Ga$_2$InScSe$_6$ [#164] by DFT-PBE → formation enthalpy -0.72 eV atom⁻¹
ZnCd$_2$MgTe$_4$ [#6] by PET-OMAD-S (machine-learned potential) → formation enthalpy -0.48 eV atom⁻¹
Zr$_2$LaNaO$_6$ [#38] by DFT-PBEsol → formation enthalpy -3.23 eV atom⁻¹
AuIn$_4$Sb$_5$ [#160] by DFT-PBE → formation enthalpy -0.05 eV atom⁻¹
NaRb$_5$Se$_3$ [#189] by r2SCAN+D3(BJ) (remark: doubtful: it includes the strain energy of another functional's geometry) → formation enthalpy -1.12 eV atom⁻¹
bismuth monoselenide [#194] by PET-OMAD-S (machine-learned potential) (remark: doubtful: it includes the strain energy of another functional's geometry) → formation enthalpy -0.17 eV atom⁻¹; vs expt.: BiSe (P-3m1): formation enthalpy = -46.1 kJ/mol (298.15 K)
In2AlP3 [Cc] by MACE-MPA-0+D3(BJ) (machine-learned potential) → formation enthalpy -0.31 eV atom⁻¹
ordered W$_{0.125}$Mo$_{0.875}$N [#187] by DFT (r2SCAN) (remark: doubtful: it includes the strain energy of another functional's geometry) → formation enthalpy -0.48 eV atom⁻¹
WBiBr [P-6m2] by PBE+D3(BJ) → formation enthalpy 0.43 eV atom⁻¹
Hg3S2Se [I-4m2] by SCAN → formation enthalpy -0.17 eV atom⁻¹
InScYN$_3$ [#156] by DFT-PBEsol → formation enthalpy -1.23 eV atom⁻¹
MoW$_2$HfN$_4$ [#164] by PET-MAD-S 1.6 (machine-learned potential) → formation enthalpy -0.62 eV atom⁻¹
dicobalt silicide [#225] by DFT-PBE → formation enthalpy -0.18 eV atom⁻¹; vs expt.: Co2Si (Pnma): formation enthalpy = -123 kJ/mol (powder, 298 K, Knudsen effusion mass spectrometry)
Ni$_6$Mn$_3$BaP$_5$ [#194] by DFT-PBE → formation enthalpy -0.59 eV atom⁻¹
Nb$_3$Se$_2$Te$_4$ [#156] by PBE+D3(BJ) → formation enthalpy -0.55 eV atom⁻¹
Ru$_4$NbTi [#216] by DFT (LDA) (remark: doubtful) → formation enthalpy -0.07 eV atom⁻¹
La2ZnGe3Si3 [Amm2] by revPBE → formation enthalpy -0.33 eV atom⁻¹
Cs2RbMnF6 [I4/mmm] by PBE+U → formation enthalpy -2.99 eV atom⁻¹
TiZrN$_2$I$_2$ [#25] by PBE+D3(BJ) → formation enthalpy -1.45 eV atom⁻¹
Sc$_2$BN$_3$ [#164] by SevenNet-0 (machine-learned potential) → formation enthalpy -0.82 eV atom⁻¹
Na2Br3 [R-3c] by PET-MAD-S 1.6 (machine-learned potential) → formation enthalpy -1.33 eV atom⁻¹
VZrHfN$_3$ [#164], P$\bar{3}$m1 configuration, 0% heteroatomic pairs by MS2 (remark: doubtful: it includes the strain energy of another functional's geometry) → formation enthalpy -1.56 eV atom⁻¹
SnHfW$_2$Te$_8$ [#12] by DFT-PBEsol → formation enthalpy -0.14 eV atom⁻¹
cadmium hafnate [#12] by DFT-PBEsol → formation enthalpy -2.53 eV atom⁻¹